Simulation summary

wurtsalt ZnZrN₂ in P3m1, under 5 GPa | PBEsol | volume per atom: 11.8 A^3/atom
Ti₄AuAg in P4/mmm | MACE-MPA-0 (machine-learned potential) | volume per atom: 17.2 A^3/atom
CuZn₂Ge in Pmm2 | HSE12s | volume per atom: 15.4 A^3/atom
TaCuGaAl in Pmmm | PBEsol | volume per atom: 14.4 A^3/atom
Hf₂CuB₂ in Cmmm | PET-OMAD-S (machine-learned potential) | volume per atom: 12.5 A^3/atom
Cs₃LaSc₂S₆ in Cm | vdW-DF3-opt1 | volume per atom: 27.1 A^3/atom
zinc silicate-II | MACE-MPA-0 (machine-learned potential) | volume per atom: 11.9 A^3/atom [measured: Zn2SiO4 (R-3): volume 12.42 Å³/atom (diffraction)]
Mg₅S₃SeTe in Imm2, under 2 GPa | LDA | volume per atom: 24.0 A^3/atom
MnFe₂Ni in I4/mmm, +1% (001) biaxial strain | HSE12s (remark: doubtful) | volume per atom: 13.8 A^3/atom
Cs₂Mg₂PAs in P4mm | r²SCAN | volume per atom: 30.2 A^3/atom
NaAuTe in F-43m | optB88-vdW | volume per atom: 26.3 A^3/atom [measured: NaAuTe (P63/mmc): volume 25.54 Å³/atom (diffraction)]
In₂Al₃N₃P₂ in R3m | PBEsol | volume per atom: 15.8 A^3/atom
SnPb4Si3 in Amm2 | PBEsol | volume per atom: 31.2 A^3/atom
SrPdF₆ in Fm-3m | r²SCAN+SOC | volume per atom: 19.9 A^3/atom
Na₂CaHfTe₄ in P2/m, -1.6% (001) biaxial strain | HISS+SOC | volume per atom: 30.0 A^3/atom
Ta4NbW5 in P4/mmm | HSE06 | volume per atom: 16.7 A^3/atom